Ag3 I4 Li1 in I-42m ((001) plane strained biaxially by +1%) was studied in DFT-PBEsol, where its calculated Eg equals 1.80 eV.

Within DFT-HSE06, Hf2GeN in P63/mmc (+1.2% biaxial strain in the (0001) plane) is found to have a calculated Eg of 0.00 eV.

Within DFT-PBEsol, zinc-blende MgSe in F-43m (at 1.5 GPa) is found to have a calculated Eg of 2.65 eV. In experiments on MgSe (zinc blende, F-43m) at ambient pressure, the band gap is 4.05 eV (300 K).

Ca1 Sr3 Zn2 in P4mm (keeping the BaSr3Zn2 lattice) was studied in DFT-HSE06, where its calculated Eg equals 0.00 eV.

O3 Te1 in R-3c was studied in DFT-PBEsol, where its calculated Eg equals 1.43 eV. Experimentally, it has a band gap of 3.25 eV (VF3-type rhombohedral (phase I, beta-O3 Te1), powder).

C3 Hf1 Si2 in Imm2 was studied in RS-DDH+SOC, where its calculated Eg equals 1.15 eV.

Within DFT-r2SCAN, Ni3 V1 in I4/mmm (keeping the TaNi3 lattice) is found to have a calculated Eg of 0.00 eV.

Within TPSSh, Mg1 Te6 Zn5 in P3m1 ((10-10) plane strained biaxially by +1.6%) is found to have a calculated Eg of 1.93 eV.

Within r2SCAN+SOC, Ge2 Ir1 Mg4 Rh1 in P-6m2 is found to have a calculated Eg of 0.00 eV.

Within DFT-HSE06, Ti3 W1 in Pm-3n is found to have a calculated Eg of 0.00 eV.

Ge1 Pt3 Si2 Ti3 in Imm2 was studied in DFT-HSE06, where its calculated Eg equals 1.69 eV.

Ga1 P1 in I4mm was studied in DFT-HSE06, where its calculated Eg equals 0.00 eV. In experiments on Ga1 P1 (zincblende, F-43m), the band gap is 2.27 eV (300 K).

InGa4P2As3 in R3m (at 1 GPa) was studied in DD-r2SCANH, where its calculated Eg equals 1.55 eV.

Within HSE12, C5 N1 V3 Zr3 in P4/mmm is found to have a calculated Eg of 0.00 eV.

Within AM05, Ag1 Al1 Zr1 in P-6m2 (under uniaxial strain of +1.5% in the [0001] direction) is found to have a calculated Eg of 0.00 eV.

O3 Se1 in P21/c was studied in r2SCAN+D3(BJ)+SOC, where its calculated Eg equals 3.31 eV.

Within MS0, P2Se5 in Fdd2 is found to have a calculated Eg of 2.33 eV.

Within DFT-HSE06, Cs1 O3 Ta1 in Pm-3m is found to have a calculated Eg of 3.07 eV.

Within optB86b-vdW, As1 In6 N2 P2 Sb1 in P1 is found to have a calculated Eg of 0.00 eV.

Al2 S1 Si1 in I-42d was studied in AM05, where its calculated Eg equals 1.09 eV.

Cs1 Ir3 O6 Rb2 in Cm was studied in DFT-PBEsol, where its calculated Eg equals 1.59 eV.

Within r2SCAN+D3(BJ)-ATM, Br1 Cl3 Cs1 O1 V1 in P1 is found to have a calculated Eg of 1.17 eV.

Within DFT-HSE06, Br1 Cd1 Cl5 K1 Sb1 in P1 is found to have a calculated Eg of 4.19 eV.

Al4 Ga1 P5 in I-4m2 (keeping the GaAl4As5 lattice) was studied in SCAN0, where its calculated Eg equals 3.24 eV.